## Sr3Ge2O7 (space group I4/mmm)
r2SCAN+rVV10 results
volume: 12.0 Å³ per atom

## CsHoCdTe3 (space group Cmcm)
r2SCAN+rVV10 results
volume: 36.6 Å³ per atom
observed: volume 36.72 Å³/atom (293 K, diffraction)

## rosiaite-type lead metaantimonate
r²SCAN results
volume: 14.7 Å³ per atom
observed: volume 14.54 Å³/atom (diffraction)

## Kurrol's salt (sodium metaphosphate) (space group P21/c)
r²SCAN results
volume: 12.9 Å³ per atom
observed: volume 13.00 Å³/atom (diffraction)

## Ba3Zn4 (space group Cmcm)
r²SCAN results
volume: 30.9 Å³ per atom

## Sr3In4Al2 (space group Cm)
r²SCAN results
volume: 28.2 Å³ per atom

## Sb2SeS2 (space group R-3m)
HSE06+D3 results
volume: 23.9 Å³ per atom

## Ca3IrSi3 (space group Cm), ISPIN = 1
r²SCAN results
volume: 22.8 Å³ per atom

## Zr3SiO8 (space group I-42m)
r2SCAN+rVV10 results
volume: 10.7 Å³ per atom

## D022 VPt3 (space group I4/mmm)
r²SCAN results
volume: 14.7 Å³ per atom
observed: volume 14.36 Å³/atom (diffraction)

## Mg4Se3S (space group R3m)
r²SCAN results
volume: 25.4 Å³ per atom

## Ta3S2 (space group I4/mmm)
vdW-DF-cx results
volume: 16.5 Å³ per atom
observed: Ta3S2 (Aem2): volume 18.05 Å³/atom (diffraction)

## Mg2Al2Se4S (space group P-3m1)
rev-vdW-DF2 results
volume: 22.7 Å³ per atom

## CeNiAl (space group P-62m)
r²SCAN results
volume: 18.3 Å³ per atom

## MgZn2Se3 (space group Cmc21)
HSEsol results
volume: 23.5 Å³ per atom

## GeAsSe (space group Pnna)
HSE06+D3 results
volume: 24.0 Å³ per atom
observed: volume 24.94 Å³/atom (diffraction)

## Pa2Pt (space group Fmmm)
r²SCAN results
volume: 22.7 Å³ per atom

## Ti2FeSi2 (space group C2/m)
optB88-vdW results
volume: 14.1 Å³ per atom

## LaIrIn2 (space group Cmcm)
r²SCAN results
volume: 23.4 Å³ per atom

## MgMn5O8 (space group I-4m2)
r2SCAN+U results
volume: 11.1 Å³ per atom

## Y4Ni3Ir (space group Pmm2)
r²SCAN results
volume: 20.5 Å³ per atom

## Zn2Fe3CrO8 (space group R-3m)
r2SCAN+U results
volume: 10.7 Å³ per atom

## Ag2HgGeSe4 (space group Pmn21)
HSE06 results
volume: 26.8 Å³ per atom

## Ta2WOs (space group Fm-3m)
r²SCAN results
volume: 16.3 Å³ per atom